Calculated properties

1. U2N2Se (P-3m1): r2SCAN meta-GGA largest local moment 1.55 μ_B, saturation magnetic polarisation J_s 0.00 T, absolute value of the spin polarization at E_F 0.00 %, lowest energy among non-FM spin configurations, referenced to FM -12.2 meV per magnetic atom [experiment: ordered moment = 2.3 μB (for U, at 4 K, by neutron diffraction)]
2. Pu3Cu2Si3 (Cmcm): r2SCAN meta-GGA largest local moment 4.95 μ_B, saturation magnetic polarisation J_s 1.25 T, absolute value of the spin polarization at E_F 79 %, lowest energy among non-FM spin configurations, referenced to FM 29 meV per magnetic atom
3. Tb3CoNi (C2/m): r2SCAN meta-GGA (remark: 4f moments left out) largest local moment 1.16 μ_B, saturation magnetic polarisation J_s 0.00 T, absolute value of the spin polarization at E_F 0.00 %, lowest energy among non-FM spin configurations, referenced to FM -19 meV per magnetic atom
4. Co25Al4 (I-43m): r2SCAN meta-GGA largest local moment 1.86 μ_B, saturation magnetic polarisation J_s 1.55 T, absolute value of the spin polarization at E_F 65 %, lowest energy among non-FM spin configurations, referenced to FM 17 meV per magnetic atom
5. pyrochlore bismuth ruthenium oxide: r2SCAN meta-GGA largest local moment 0.97 μ_B, saturation magnetic polarisation J_s 0.00 T, absolute value of the spin polarization at E_F 0.00 %, lowest energy among non-FM spin configurations, referenced to FM -78 meV per magnetic atom
6. TiVCu (P4/nmm): r2SCAN meta-GGA largest local moment 1.09 μ_B, saturation magnetic polarisation J_s 0.00 T, absolute value of the spin polarization at E_F 0.00 %, lowest energy among non-FM spin configurations, referenced to FM -16 meV per magnetic atom
7. 6H-A Ba3NiSb2O9: r2SCAN meta-GGA largest local moment 1.68 μ_B, saturation magnetic polarisation J_s 0.00 T, lowest energy among non-FM spin configurations, referenced to FM -16 meV per magnetic atom
8. orthorhombic Gd2TiO5: r²SCAN+U (remark: the magnetic order is undecided) largest local moment 6.87 μ_B, saturation magnetic polarisation J_s 0.00 T, lowest energy among non-FM spin configurations, referenced to FM -3 meV per magnetic atom
9. Ag2Cu2O3 (I41/amd): r2SCAN meta-GGA largest local moment 0.58 μ_B, saturation magnetic polarisation J_s 0.00 T, lowest energy among non-FM spin configurations, referenced to FM -44 meV per magnetic atom
10. MnNiRhIn (F-43m): r2SCAN meta-GGA largest local moment 3.94 μ_B, saturation magnetic polarisation J_s 1.00 T, absolute value of the spin polarization at E_F 40 %, lowest energy among non-FM spin configurations, referenced to FM 78.2 meV per magnetic atom
11. CeTiGe (I4/mmm): r2SCAN meta-GGA largest local moment 1.16 μ_B, saturation magnetic polarisation J_s 0.51 T, absolute value of the spin polarization at E_F 66 %, lowest energy among non-FM spin configurations, referenced to FM 44 meV per magnetic atom
12. MnCo5Ga2 (I4/mmm): r2SCAN meta-GGA (remark: the magnetic order is undecided) largest local moment 3.26 μ_B, saturation magnetic polarisation J_s 1.31 T, absolute value of the spin polarization at E_F 40 %, lowest energy among non-FM spin configurations, referenced to FM 4 meV per magnetic atom
13. Cu3Mo2O9 (P-1): r2SCAN meta-GGA largest local moment 0.65 μ_B, saturation magnetic polarisation J_s 0.00 T, lowest energy among non-FM spin configurations, referenced to FM -18 meV per magnetic atom [experiment: Cu3Mo2O9 (monoclinic P2_1/m, P21/m): ordered moment = 0.5 μB (for Cu, 1.6 K, neutron powder diffraction)]
14. Tb2FeGa6 (Fm-3m): r2SCAN meta-GGA (remark: 4f moments left out) largest local moment 2.38 μ_B, saturation magnetic polarisation J_s 0.16 T, absolute value of the spin polarization at E_F 27 %, lowest energy among non-FM spin configurations, referenced to FM 17 meV per magnetic atom
15. MgCrF6 (R-3): r²SCANh (remark: the magnetic order is undecided) largest local moment 1.63 μ_B, saturation magnetic polarisation J_s 0.24 T, lowest energy among non-FM spin configurations, referenced to FM 0.0 meV per magnetic atom
16. LiLa4NiO8 (Cmmm): HSE06 hybrid DFT largest local moment 0.83 μ_B, saturation magnetic polarisation J_s 0.00 T, lowest energy among non-FM spin configurations, referenced to FM -1 meV per magnetic atom
17. LaFeSi (P4/nmm): r2SCAN meta-GGA largest local moment 2.42 μ_B, saturation magnetic polarisation J_s 0.00 T, absolute value of the spin polarization at E_F 0.00 %, lowest energy among non-FM spin configurations, referenced to FM -152 meV per magnetic atom
18. CoZnGa (P4/nmm): r2SCAN meta-GGA largest local moment 0.92 μ_B, saturation magnetic polarisation J_s 0.00 T, absolute value of the spin polarization at E_F 0.00 %, lowest energy among non-FM spin configurations, referenced to FM -5 meV per magnetic atom
19. gadolinium oxytelluride (I4/mmm): r2SCAN meta-GGA largest local moment 6.85 μ_B, saturation magnetic polarisation J_s 0.00 T, lowest energy among non-FM spin configurations, referenced to FM -6 meV per magnetic atom
20. Ni5GeO4(BO3)2 (Pnma): r²SCAN+U largest local moment 1.70 μ_B, saturation magnetic polarisation J_s 0.00 T, lowest energy among non-FM spin configurations, referenced to FM -18 meV per magnetic atom
21. Bi2FeGaO6 (P1): HSE06 hybrid DFT largest local moment 3.79 μ_B, saturation magnetic polarisation J_s 0.00 T, lowest energy among non-FM spin configurations, referenced to FM -67 meV per magnetic atom
22. GdV2O4 (I41/amd): r2SCAN meta-GGA largest local moment 6.82 μ_B, saturation magnetic polarisation J_s 0.00 T, lowest energy among non-FM spin configurations, referenced to FM -72 meV per magnetic atom
23. NiAs-type manganese monoantimonide (P63/mmc): r2SCAN meta-GGA largest local moment 3.90 μ_B, saturation magnetic polarisation J_s 1.00 T, absolute value of the spin polarization at E_F 5 %, lowest energy among non-FM spin configurations, referenced to FM 80 meV per magnetic atom [experiment: ordered moment = 3.3 μB (NiAs type, powder, for Mn, 293 K, magnetic form factor extrapolated to zero scattering vector, neutron diffraction), saturation magnetisation = 0.892 T (298 K)]
24. VMn2NiAs2 (Pmc21): r2SCAN meta-GGA largest local moment 3.87 μ_B, saturation magnetic polarisation J_s 0.00 T, absolute value of the spin polarization at E_F 0.00 %